- BaIn$_{2}$O$_{4}$ (P2$_{1}$/m, No. 11), +1.6% biaxial strain in the (100) plane: TPSSh theoretical band gap 3.15 eV [lab value: unstrained BaIn2O4 (monoclinic, P21/c): band gap 2.8 eV (powder, diffuse reflectance)]
- BaGa$_{2}$Se$_{2}$Te$_{2}$ (Cccm, No. 66): HISS theoretical band gap 2.17 eV
- In$_{2}$GaTeSe$_{2}$ (Cm, No. 8): N12 electron effective mass 0.10 m_e
- Ca$_{2}$H$_{3}$Br (P-3m1, No. 164), +0.8% uniaxial strain along [0001]: DFT-LDA cell volume per atom 13.9 Å3/atom
- MoNi$_{3}$ (Pmmn, No. 59), +0.8% biaxial strain in the (001) plane: GGA-PBEsol N(E) within ~0.2 eV of E$_{F}$ 0.821 states/eV per atom, ΔE vs. the undeformed cell 2.023 meV/atom, average in-plane stress (tensile positive) 3.499 GPa
- CdZnSnO$_{4}$ (Pmma, No. 51), -2% uniaxial strain along [001]: r²SCAN cell volume per atom 12.8 Å3/atom
- ordered Cs$_{0.5}$K$_{0.5}$Te$_{0.5}$Se$_{0.5}$ (P3m1, No. 156): mTASK electron effective mass 0.49 m_e
- RhCo$_{2}$Fe$_{9}$ (P4/mmm, No. 123): GGA-PBEsol N(E) within ~0.4 eV of E$_{F}$ 1.671 states/eV per atom
- Sc$_{2}$TeN (P4/mmm, No. 123): GGA-PBEsol θ$_{D}$ from the mean sound velocity 431.3 K
- C2HgN2Se2 (C2/m), at 2 GPa: rev-vdW-DF2 (remark: doubtful) electron effective mass 0.76 m_e
- Ti$_{2}$Ag$_{3}$ (Cmcm, No. 63): GGA-PBEsol cell volume per atom 16.5 Å3/atom
- Zr$_{2}$PtIr$_{3}$Si$_{4}$ (P-4m2, No. 115), on the lattice of Zr2PtNi3Si4: r²SCAN average nearest-neighbour interatomic distance 2.384 angstrom, average Ir-site bond length (first coordination sphere) 2.281 angstrom
- BaPbAsCl (Pmm2, No. 25): BEEF-vdW E$_{f}$ -1.13 eV atom⁻¹
- Co2AgS4 (Fd-3m): TM theoretical band gap 0.00 eV
- Ga$_{3}$PAs$_{2}$ (C2/m, No. 12), C2/m order with 50% unlike pairs: GGA-PBEsol E$_{f}$ -0.06 eV atom⁻¹
- BaZnAlGa$_{2}$ (Imm2, No. 44): HSE lowest ω$_{opt}$(Γ) (< 0 if imaginary) 82.04 1/cm
- ordered MgSi$_{0.25}$Ge$_{0.75}$P$_{0.5}$As$_{1.5}$ (P1, No. 1), +1.5% uniaxial strain along [001]: PET-OMat-S (machine-learned potential) cell volume per atom 24.5 Å3/atom
- neon (Im-3m, No. 229): rVV10 theoretical lowest direct bandgap 11.72 eV [lab value: Ne (solid, Fm-3m): band gap 21.6 eV]
- Sn$_{4}$P$_{5}$ (C2/m, No. 12): SevenNet-l3i5 (machine-learned potential) (remark: doubtful: it relaxed to a cell whose proportions differ from the given one's by over 8%) E$_{f}$ 0.14 eV atom⁻¹
- PdInSn4 (P4/mmm): DFT-LDA (remark: without LO-TO splitting) highest phonon wavenumber at q = 0 (without LO–TO splitting) 151 1/cm
- carbon ditelluride (P4$_{2}$/mnm, No. 136): r²SCAN+rVV10 crystal density 4.144 g cm⁻³, average nearest-neighbour interatomic distance 1.905 angstrom, cell parameter a 6.839 angstrom, length of lattice vector c 4.578 angstrom, average Te-site bond length (first coordination sphere) 1.905 angstrom
- SbAlO$_{3}$ (R3m, No. 160): GGA-PBEsol electron effective mass 0.39 m_e
- ScZrNi$_{4}$Al$_{2}$ (P-6m2, No. 187): SevenNet-l3i5 (machine-learned potential) (remark: without LO-TO splitting) highest phonon wavenumber at q = 0 (without LO–TO splitting) 322 1/cm
- ordered CdGe$_{0.5}$Si$_{0.5}$N$_{2}$ (I-42m, No. 121), -1.5% biaxial strain in the (001) plane: GGA-PBEsol hole eff. mass (directional harmonic avg.) 1.313 m_e, ΔE vs. the undeformed cell 4.986 meV/atom, average in-plane stress (tensile positive) -4.060 GPa
- ordered Hg$_{0.2}$Zn$_{0.8}$S$_{0.8}$Te$_{0.2}$ (Imm2, No. 44): HSE theoretical band gap 0.97 eV
- Ir2Co7Ni (P3m1), at 5 GPa: GGA-PBEsol cell parameter a 2.550 angstrom, length of lattice vector c 19.86 angstrom, crystal density 12.70 g cm⁻³, average nearest-neighbour interatomic distance 2.431 angstrom, smallest first-neighbour distance of iridium 2.550 angstrom, longest Ir bond length in the first coordination shell 2.573 angstrom
- Pb$_{3}$STe$_{2}$ (P3m1, No. 156): evGW0@PBEsol theoretical lowest direct bandgap 1.135 eV
- ordered Cd$_{0.2}$Zn$_{0.8}$Se$_{0.8}$Te$_{0.2}$ (R3m, No. 160): Stillinger-Weber (force field) G$_{VRH}$ 28.92 GPa, aggregate Young's modulus Y (VRH) 76.01 GPa, C11 125.3 GPa, C12 55.75 GPa, C13 41.43 GPa, C33 95.12 GPa
- Ti2CuAl (Pmmm), +3% biaxial strain in the (001) plane: EAM (force field) (remark: doubtful: it relaxed to a cell whose proportions differ from the given one's by over 8%) ΔE vs. the undeformed cell 11.60 meV/atom, average in-plane stress (tensile positive) 3.819 GPa
- InRhCo2C (P4/mmm): rSCAN (remark: doubtful: a missing or small moment may come from starting with too little spin, or none) N(E) within ~0.2 eV of E$_{F}$ 0.484 states/eV per atom
- C$_{32}$H$_{22}$Br$_{2}$O$_{2}$ (P-1, No. 2), at 2 GPa: rVV10 (remark: doubtful) hole eff. mass (directional harmonic avg.) 1.143 m_e
- Y2LuZn6Al6 (Fmmm): HSE N(E) within ~0.4 eV of E$_{F}$ 0.215 states/eV per atom, G$_{VRH}$ 59.42 GPa, aggregate Young's modulus Y (VRH) 144.2 GPa, Poisson's ratio ν$_{H}$ in the Hill approximation 0.213, longitudinal sound speed in the polycrystalline material 5.458 km/s, polycrystalline shear wave velocity 3.295 km/s